DFT results

- KGaBr3 in C2/m, on the lattice of RbGaBr3: r²SCAN theoretical band gap 3.5 eV
- NaIn2GaI4 in P2/m: PBEsol theoretical band gap 1.0 eV
- CaZrN2 in R-3m, under an applied pressure of 3 GPa: HSE06 theoretical band gap 1.4 eV
- 2H-NbS2 in P6_3/mmc, under biaxial strain of +2.4% in the (0001) plane: HSE06+D3(BJ) theoretical band gap 0.0 eV; vs experiment: unstrained NbS2 (P63/mmc): band gap 0 eV (a metal, no gap)
- Rb2SrMgSb2 in P-4m2: HSE06 theoretical band gap 1.6 eV
- TiSiC2 in P-4m2: HSE06 theoretical band gap 1.1 eV
- NbB2 in P63/mmc: WC theoretical band gap 0.0 eV; vs experiment: NbB2 (P6/mmm): band gap 0 eV (a metal, no gap)
- Cs2LiAg3F6 in C2, on the lattice of Cs2Na3LiF6: r²SCAN+D4 theoretical band gap 2.1 eV